Calculated properties

Crystal, Symmetry, System, Theory, Remark, Result, experiment
BiSbO4, Cmmm, -, SevenNet-l3i5+D3(BJ) (machine-learned potential), without LO-TO splitting, maximum zone-center phonon frequency (no LO-TO splitting) 688 cm⁻¹, "BiSbO4 (C2/c): highest zone-centre phonon 783 cm⁻¹ (powder, Raman)"
PtPd2NiSi4 (platinum palladium nickel silicide), Pm, -, SevenNet-0 (machine-learned potential), -, lowest zone-centre optic mode frequency (negative when imaginary) 63.93 cm⁻¹, -
TaNb2N3, Cm, +3% biaxial strain in the (001) plane, PBE, doubtful, density of electronic states g(E) within roughly 0.2 eV on either side of the Fermi level 0.081 states/eV per atom, -
NbWS2Te2, -, "nanosheet, +0.5% biaxial strain in its plane", r²SCAN, doubtful, workfunction 4.94 eV, -
Hf4ZrCN4, R3m, -1.2% uniaxial strain along [1-100], PET-OMat-S (machine-learned potential), -, volume 11.9 Å3/atom, -
monoclinic Ag2CO3, -, +4.5% biaxial strain in the (100) plane, HSE06@PBE, -, calculated minimum direct band gap 2.473 eV, -
GeSi2N4, Pm, -2.4% biaxial strain in the (100) plane, PBE, -, electron effective mass m* 0.42 mₑ, -
Al2NBr, R3m, at 1 GPa, MACE-MPA-0 (machine-learned potential), -, volume 18.4 Å3/atom, -
Ba2HfPbO6, P4/mmm, -, HSEsol, -, calculated minimum direct band gap 2.028 eV, -
SrLa2TiO6 (strontium lanthanum titanium oxide), R32, -, PBEsol, -, theoretical density 4.994 g/cm3; average nearest-neighbour interatomic distance 2.087 Å; lattice parameter a 6.086 Å; lattice parameter c 15.84 Å; mean distance d_avg of the 6 nearest atoms from the La site 2.417 Å, -
In2NP, P3m1, -, MACE-MPA-0 (machine-learned potential), -, volume 20.6 Å3/atom, -
Hf2ZrTi2S10, -, "sheet, +1% uniaxial strain in its plane, at right angles to a shortest lattice vector, other dimensions held", PBEsol, doubtful, electron effective mass m* 0.49 mₑ, -
Si3Ge2Sn, P3m1, -, PBE, -, volume 23.8 Å3/atom, -
B6P, R-3m, -2% biaxial strain in the (10-10) plane, revPBE+D3(BJ), -, calculated band gap 2.43 eV, "unstrained B6P (rhombohedral, R-3m): band gap 3.4 eV (298 K, indirect)"
TiSi2C3, P3m1, -0.75% biaxial strain in the (0001) plane, LDA, -, volume 10.9 Å3/atom, -
BiS2 (bismuth sulfide), C2/m, -, GLLB-SC, -, calculated band gap 1.98 eV, "optical gap 1.1 eV (at an unstated temperature, by UV-Vis-NIR spectroscopy)"